## trigonal Ti2MoCN2 [P-3m1]
MACE-MPA-0 (machine-learned potential) results
volume: 10 Å3/atom

## tetragonal Cs2IBr [P4/mmm]
DFT-PBE results
remark: without LO-TO splitting
top zone-centre optical mode: 72 cm^-1

## hexagonal MgCd2S3 [P6_3mc], P = 6 GPa
DFT-PBE results
volume: 23 Å3/atom

## trigonal MnZnSe2 [P3m1], -2.4% biaxial strain in (11-20), no Poisson relaxation
BLYP results
largest single-site spin moment (m_max): 4.273 μB
energy difference ΔE with respect to the unstrained lattice: 11.23 meV/atom
mean in-plane stress σ∥ (positive = tensile): -2.866 GPa

## Ag2MnGeS4 [I-42m]
DFT-PBEsol results
remark: not the ground state
hole eff. mass (directional harmonic avg.): 0.667 m₀
largest single-site spin moment (m_max): 4.166 μB

## trigonal Cu2ZnSnO4 [P-3m1], (0001) biaxial strain, ε = +1.5%
DFT-PBEsol results
remark: doubtful
magnetic moment: 0.1 μ_B/atom

## rhombohedral InVC2 [R3m]
PET-OMat-S (machine-learned potential) results
bulk elastic modulus: 133 GPa

## Nb2VCo9 [P63mc]
DFT-PBE results
magnetic moment: 0.5 μ_B/atom

## trigonal AuIn2Sb2 [P-3m1], P = 2 GPa
DFT-PBE results
volume: 25 Å3/atom

## rhombohedral HfNiSi4 [R-3m]
DFT-r2SCAN results
D(E) averaged from about 0.2 eV below to about 0.2 eV above EF: 0.298 states/eV per atom

## As2SeS2, sheet, +2% biaxial strain in its plane
DFT-HSE06 results
computed direct band gap: 3.227 eV

## tetragonal SnGe3 [P-4m2], +2% uniaxial deformation along [110], cell otherwise fixed
DFT-PBEsol results
⟨dNN⟩: 2.542 Å
minimum first-shell distance around Sn: 2.631 Å
maximum distance from Sn to its first-shell neighbors: 2.631 Å

## cubic aluminum nitride [Pa-3]
DFT-HSE06 results
computed direct band gap: 3.490 eV
experimental value: AlN (F-43m): smallest direct gap = 5.93 eV (film, spectroscopic ellipsometry)

## cubic Sn2FeTaO6 [Fm-3m]
DFT-r2SCAN results
remark: not the ground state
computed Eg: 1.0 eV

## rhombohedral InAlO3 [R-3c]
DFT-PBEsol results
volume: 10 Å3/atom

## Ba2NiCrO6 [P4/mmm]
DFT-HSE06 results
largest single-site spin moment (m_max): 0.848 μB